Computed values

Task: estimate the HSE06@PBE result for hexagonal ordered GaTe0.25Se0.75 [P63mc] (+0.5% uniaxial strain along [1-100]).
Answer: calculated band gap 1.04 eV

Task: estimate the DFT (PBEsol) result for monoclinic Nb2BiO6 [C2/m].
Answer: elastic Debye temperature 340.5 K

Task: estimate the HSE06@PBE result for trigonal ordered W0.5Mo0.5S0.25Se1.75 [P3m1] (+1.5% biaxial strain in the (0001) plane).
Answer: calculated smallest direct gap 1.027 eV

Task: estimate the DFT (PBEsol) result for tetragonal Ir4Rh4Zn4Al3Ge [P-42m].
Answer: formation energy -0.63 eV per atom

Task: estimate the hybrid DFT (HSE06) result for tetragonal CaLiGa3 [I-4m2].
Answer: density of states within about 0.2 eV of the Fermi level 0.337 states/eV per atom, shear modulus (Hill average) 31.44 GPa, Young's modulus (Hill average) 77.89 GPa, elastic constant C11 92.19 GPa, elastic constant C12 17.27 GPa and elastic constant C13 35.72 GPa

Task: estimate the DFT (r2SCAN) result for rhombohedral BaSnO3 [R-3] (at 10 GPa).
Answer: volume 14.9 Å³ per atom
When BaSnO3 (Pm-3m) at ambient pressure is measured, the volume is 13.87 Å³/atom (diffraction).

Task: estimate the PET-OMAD-S (machine-learned potential) result for rhombohedral ordered Hg0.5Zn0.5S0.25Se0.75 [R3m].
Answer: elastic constant C44 18.17 GPa, Poisson's ratio (Hill average) 0.344, longitudinal speed of sound in a polycrystal 3.486 km/s, transverse speed of sound in a polycrystal 1.697 km/s and elastic Debye temperature 195.2 K

Task: estimate the DFT (r2SCAN) result for monoclinic Co2Cu5Ni5 [C2/m] (-0.75% biaxial strain in the (001) plane) (remark: doubtful: the average over energy may be far from the value at the Fermi level itself, and can even change the other way).
Answer: density of states within about 0.4 eV of the Fermi level 0.834 states/eV per atom